Calculated properties

compound, space group, system, method, remark, result, measured
Al6Sb5Bi, P-4m2, -, r2SCAN meta-GGA, -, average electron effective mass 0.35 m₀, -
Zn3In2GeO8, Cm, -, HSE06@PBE, -, calculated smallest valence-to-conduction band gap at the same k-point 2.822 eV, -
tetragonal ZrOS, -, "+1.5% biaxial strain in the (001) plane, other dimensions held", r2SCAN meta-GGA, -, calculated smallest valence-to-conduction band gap at the same k-point 1.321 eV, -
TaMoN2, P-6m2, -, WC, -, DOS near EF (about ±0.2 eV) 0.462 states/eV per atom; average electron speed at the Fermi level 4.723 10⁵ m/s, -
MgTiS3, P4mm, -, rev-vdW-DF2, doubtful, average electron effective mass 0.53 m₀, -
Ag2PNS4, Cm, -0.8% biaxial strain in the (001) plane, PBE+D3(BJ), -, V/N 18.5 A^3/atom, -
SnO2, -, "2D sheet, +1% uniaxial strain in its plane, at right angles to a shortest lattice vector", vdW-DF2, -, electron affinity χ 6.81 eV, -
TiNiAl2, Fm-3m, at 4.5 GPa, GGA-PBEsol, -, V/N 13.3 A^3/atom, -
Pb3Si7, R3m, -, PET-MAD-S 1.6 (machine-learned potential), -, Hill shear modulus 31.77 GPa; E_Hill 81.48 GPa; stiffness matrix element C11 105.2 GPa; stiffness matrix element C12 38.46 GPa; stiffness matrix element C13 37.79 GPa; stiffness matrix element C33 124.1 GPa, -
Cr4OS3Cl4, Pmm2, -, GGA-PBE, -, maximum local spin moment 3.320 μB, -
AsGa2BN4, Pm, -, HSE06@PBE, -, calculated band gap Eg 1.25 eV, -
ZrTi2CoSi4, Pm, -, PET-OMat-S (machine-learned potential), -, Hill shear modulus 67.00 GPa; E_Hill 172.5 GPa, -
AgYO2, P63/mmc, -1.5% biaxial strain in the (11-20) plane, HSE06@PBE, -, calculated band gap Eg 4.02 eV, -
NaTaSO2, P4/mmm, +1% biaxial strain in the (110) plane, WC, -, calculated smallest valence-to-conduction band gap at the same k-point 1.343 eV, -
La2Sc3N5, Immm, -, GGA-PBEsol, -, V/N 13.7 A^3/atom, -
ordered Cd0.6Zn0.4S, R3m, +2% uniaxial strain along [11-20], PET-OMat-S (machine-learned potential), -, E(ε) − E(0) 1.673 meV atom⁻¹; longitudinal stress in uniaxial tension (+) or compression (−) 1.131 GPa, -
GeTe, P63/mmc, -, r2SCAN meta-GGA, doubtful: it includes the strain energy of another functional's geometry, energy difference ΔE vs. the rock salt (B1) structure 64.72 meV atom⁻¹, -
ordered Ba0.5Sr0.5TiO3, Amm2, -, PBE0, -, calculated band gap Eg 4.31 eV, "Ba0.5Sr0.5TiO3 (alloy, Pm-3m): band gap = 3.46 eV (film, optical absorption edge)"
HgFeAl4Se8, F-43m, on the lattice of HgFeAl4S8, GGA-PBE, -, net magnetization 0.28 μB/atom, -
ordered MgSn0.5Si0.5N2, I-4, -1% biaxial strain in the (001) plane, GGA-PBEsol, -, V/N 12.1 A^3/atom, -
Ti4Co7Ge6, Im-3m, +2% uniaxial strain along [111], GGA-PBEsol, -, V/N 12.8 A^3/atom, -
ordered Ba0.5Sr0.5ZrO3, P4/mmm, -, PET-OMat-S (machine-learned potential), -, V/N 14.9 A^3/atom, -
Hf2S3O, P21, +1.2% biaxial strain in the (001) plane, GGA-PBE, -, "hole effective mass (harmonic mean over directions) 0.563 m₀; E(ε) − E(0) 2.732 meV atom⁻¹; average in-plane normal stress (+ tensile, − compressive) 1.954 GPa", -
AuAsSn2O6, Pmm2, -, GGA-PBE, doubtful, V/N 14.3 A^3/atom, -
InGaSSe, P3m1, -, PBE+D3(BJ), -, formation energy per atom -0.57 eV per atom, -
Al2BN3, P3m1, -, GGA-PBE, -, calculated band gap Eg 4.46 eV, -
HfSiO4, R-3m, -, GGA-PBE, -, formation energy per atom -3.09 eV per atom, "HfSiO4 (I41/amd): formation enthalpy = -2050 kJ/mol, or -3.542 eV/atom (powder, 298 K, drop solution calorimetry)"
YGa5N6, Cm, -, GGA-PBE, -, hole effective mass (harmonic mean over directions) 1.380 m₀, -
rutile MnF2, -, +2.4% biaxial strain in the (001) plane, HSE03, not the ground state, calculated band gap Eg 3.56 eV, "unstrained MnF2 (rutile, P42/mnm): band gap = 9.0 eV"
CoPd5Br2, -, "2D sheet, on the lattice of CoPd5I2", r2SCAN meta-GGA, -, DOS near EF (about ±0.2 eV) 0.849 states/eV per atom; spin polarisation in the vicinity of the Fermi level -43.23 %; maximum local spin moment 2.449 μB, -
ordered Zr0.25Ti0.75Si2, Amm2, -, rev-vdW-DF2, "doubtful: the average over energy may be far from the value at the Fermi level itself, and can even change the other way", DOS near EF (about ±0.4 eV) 0.294 states/eV per atom, -
Ti2NbN3, Immm, +2.25% biaxial strain in the (001) plane, SevenNet-l3i5 (machine-learned potential), -, V/N 10.3 A^3/atom, -